Q: What does r²SCAN-L give for intermetallic PtNiCu3Al5 (P4mm)?
A: The computed VBM–CBM gap is 0.0 eV.

Task: estimate the HSE06 result for Mg2Ge (Pnma) (+0.8% biaxial strain in the (001) plane).
Answer: computed VBM–CBM gap 0.0 eV
In the lab, unstrained Mg2Ge (CaF2 type, Fm-3m) shows a band gap of 0.57 eV (indirect, optical).

Task: estimate the HSE06+D3 result for C6H6BIO2 (P-1) (pressurized to 1 GPa).
Answer: computed VBM–CBM gap 4.3 eV

Q: What does LDA give for Ti2Pd3NiGe3 (titanium palladium nickel germanide) (Amm2) ((001)-plane biaxial strain: -2.25%)?
A: The computed VBM–CBM gap is 0.0 eV.

Q: What does HSE06 give for BaCu4Se3 (barium copper selenide) (Cmcm) ((100)-plane biaxial strain: +1.5%)?
A: The computed VBM–CBM gap is 0.6 eV.

Q: What does M11-L give for ordered Sr0.5Ca0.5N2 (C2) (pressurized to 6 GPa)?
A: The computed VBM–CBM gap is 0.0 eV.

Q: What does HSE06+D3(BJ) give for AgF2 (silver fluoride) (Immm) (+4.5% biaxial (010) strain at constant perpendicular cell length)?
A: The computed VBM–CBM gap is 0.0 eV.
As measured, unstrained AgF2 (alpha-AgF2, Pbca) has a band gap of 2.2 eV (ceramic, spectroscopic ellipsometry).

Q: What does HSE06+D3(BJ) give for TiSe2 (P63mc) (-3% biaxial strain in the (0001) plane)?
A: The computed VBM–CBM gap is 0.0 eV.
Experimentally, unstrained TiSe2 (1T, normal (undistorted) phase, P-3m1) has a band gap of 0.08 eV (single crystal, ARPES).